{"compound": "ZrCoNiZn", "space_group": "F4̄3m, cubic", "system": "[111] axis strained uniaxially by -0.5%", "method": "DFT-PBEsol", "remark": "without LO-TO splitting", "top optical phonon [cm-1]": 235}
{"compound": "NbRu3Si4", "space_group": "R3", "system": "on the lattice of NbCo3Si4", "method": "MACE-MPA-0 (machine-learned potential)", "remark": "without LO-TO splitting", "top optical phonon [cm-1]": 498}
{"compound": "ScCo₂Hf", "space_group": "Fm3̄m, cubic", "method": "DFT-PBEsol", "remark": "without LO-TO splitting", "top optical phonon [cm-1]": 254}
{"compound": "Bi3S3O2", "space_group": "I4/mmm", "system": "-3% uniaxial strain along [100]", "method": "r2SCAN+D3(BJ)", "remark": "without LO-TO splitting", "top optical phonon [cm-1]": 534}
{"compound": "CaRuIrSi₂", "space_group": "I4̄m2, tetragonal", "method": "DFT-PBEsol", "remark": "without LO-TO splitting", "top optical phonon [cm-1]": 409}
{"compound": "ordered W₀.₅Mo₀.₅S₁.₅Se₀.₅", "space_group": "P3m1, trigonal", "method": "r2SCAN+D3(BJ)", "remark": "without LO-TO splitting", "top optical phonon [cm-1]": 468}
{"compound": "Mg2Zn2STe3", "space_group": "Pmm2", "system": "on the lattice of Mg2Cd2STe3", "method": "DFT-PBEsol", "remark": "without LO-TO splitting", "top optical phonon [cm-1]": 293}
{"compound": "ordered MgScMo₀.₅W₀.₅O₄", "space_group": "C2/m, monoclinic", "system": "[010] axis strained uniaxially by -0.75%", "method": "DFT-r2SCAN", "remark": "not the ground state; without LO-TO splitting", "top optical phonon [cm-1]": 657}
{"compound": "FrLuSe2", "space_group": "P63/mmc", "method": "DFT-PBEsol", "remark": "without LO-TO splitting", "top optical phonon [cm-1]": 191}
{"compound": "ordered Ga₀.₆Al₀.₄P₀.₂As₀.₈", "space_group": "R3m, rhombohedral", "method": "PBEsol0", "remark": "without LO-TO splitting", "top optical phonon [cm-1]": 397}
{"compound": "MnFeInGa", "space_group": "Pmmm, orthorhombic", "system": "-2% isotropic strain within the (010) plane", "method": "SevenNet-l3i5 (machine-learned potential)", "remark": "doubtful: it relaxed to a cell whose proportions differ from the given one's by over 8%; without LO-TO splitting", "top optical phonon [cm-1]": 239}
{"compound": "zinc selenide (ZnSe)", "space_group": "R3m, rhombohedral", "method": "DFT-r2SCAN", "remark": "without LO-TO splitting", "top optical phonon [cm-1]": 243, "measured": "ZnSe (zinc blende, F-43m): highest zone-centre phonon 205 cm⁻¹ (powder, 300 K, Raman scattering)"}
{"compound": "WVS₃Se", "space_group": "P3m1, trigonal", "system": "+0.5% isotropic strain within the (0001) plane", "method": "rVV10", "remark": "without LO-TO splitting", "top optical phonon [cm-1]": 394}
{"compound": "CdSc3O", "space_group": "Pm-3m", "method": "DFT-HSE06", "remark": "without LO-TO splitting", "top optical phonon [cm-1]": 445}
{"compound": "PdRuF₆", "space_group": "R3̄, rhombohedral", "system": "+0.5% isotropic strain within the (0001) plane", "method": "DFT-PBEsol", "remark": "without LO-TO splitting", "top optical phonon [cm-1]": 553}
{"compound": "SrCu", "space_group": "R3̄m, rhombohedral", "system": "uniaxially strained by -3% along [0001], zero transverse strain", "method": "DFT-r2SCAN", "remark": "without LO-TO splitting", "top optical phonon [cm-1]": 175}
{"compound": "Hg₃NCl₃", "space_group": "Pm, monoclinic", "method": "DFT-r2SCAN", "remark": "without LO-TO splitting", "top optical phonon [cm-1]": 531}
{"compound": "ordered BaZr₀.₅Ti₀.₅N₂", "space_group": "I4̄, tetragonal", "method": "PET-OMAD-S (machine-learned potential)", "remark": "without LO-TO splitting", "top optical phonon [cm-1]": 793}
{"compound": "InGeTe₂", "space_group": "R3̄m, rhombohedral", "system": "[11̄00] axis strained uniaxially by +1%", "method": "PET-OMat-S (machine-learned potential)", "remark": "without LO-TO splitting", "top optical phonon [cm-1]": 153}
{"compound": "Zr₂PtNiGe₂", "space_group": "R3m, rhombohedral", "method": "CAM-B3LYP", "remark": "without LO-TO splitting", "top optical phonon [cm-1]": 249}
{"compound": "MgGa2Te3Se", "space_group": "P1", "method": "DFT-r2SCAN", "remark": "without LO-TO splitting", "top optical phonon [cm-1]": 269}
{"compound": "LuWO₄", "space_group": "Cmmm, orthorhombic", "method": "DFT-PBEsol", "remark": "without LO-TO splitting", "top optical phonon [cm-1]": 789}
{"compound": "alpha-nitrogen (N)", "system": "P = 3 GPa", "method": "rVV10", "remark": "without LO-TO splitting", "top optical phonon [cm-1]": 2378, "measured": "N2 (Pa-3) at ambient pressure: highest zone-centre phonon 2328 cm⁻¹ (Raman)"}
{"compound": "Cd₂AsI", "space_group": "I4̄2d, tetragonal", "system": "P = 1 GPa", "method": "SevenNet-0 (machine-learned potential)", "remark": "without LO-TO splitting", "top optical phonon [cm-1]": 222}
{"compound": "strontium gallate (SrGa₂O₄)", "space_group": "P2₁, monoclinic", "system": "at the lattice parameters of SrAl₂O₄", "method": "DFT-PBEsol", "remark": "without LO-TO splitting", "top optical phonon [cm-1]": 800}
{"compound": "NbWRu₆Si₄", "space_group": "I4/mmm, tetragonal", "system": "P = 4 GPa", "method": "DFT-r2SCAN", "remark": "without LO-TO splitting", "top optical phonon [cm-1]": 434}
{"compound": "WZrTa₂Ge₂", "space_group": "I4mm, tetragonal", "system": "at the lattice parameters of HfZrTa₂Ge₂", "method": "DFT-r2SCAN", "remark": "without LO-TO splitting", "top optical phonon [cm-1]": 247}
{"compound": "Rb₂AuCuSe₂", "space_group": "C2/m, monoclinic", "system": "[100] axis strained uniaxially by -1%", "method": "DFT-r2SCAN", "remark": "without LO-TO splitting", "top optical phonon [cm-1]": 311}
{"compound": "CaCuPN", "space_group": "P4/nmm", "method": "MACE-MPA-0 (machine-learned potential)", "remark": "without LO-TO splitting", "top optical phonon [cm-1]": 974}
{"compound": "C54 titanium digermanide", "space_group": "Fddd, orthorhombic", "system": "+0.5% isotropic strain within the (001) plane", "method": "DFT-HSE06", "remark": "without LO-TO splitting", "top optical phonon [cm-1]": 322}
{"compound": "sodium yttrium sulfide (NaYS₂)", "space_group": "R3̄m, rhombohedral", "method": "DFT-PBEsol", "remark": "without LO-TO splitting", "top optical phonon [cm-1]": 272, "measured": "highest zone-centre phonon 279 cm⁻¹ (powder, Raman)"}
{"compound": "ordered In₀.₂₅Al₀.₇₅P₀.₅Sb₀.₅", "space_group": "Cm, monoclinic", "system": "+0.75% [010]/[001] shear strain", "method": "DFT-HSE06", "remark": "without LO-TO splitting", "top optical phonon [cm-1]": 395}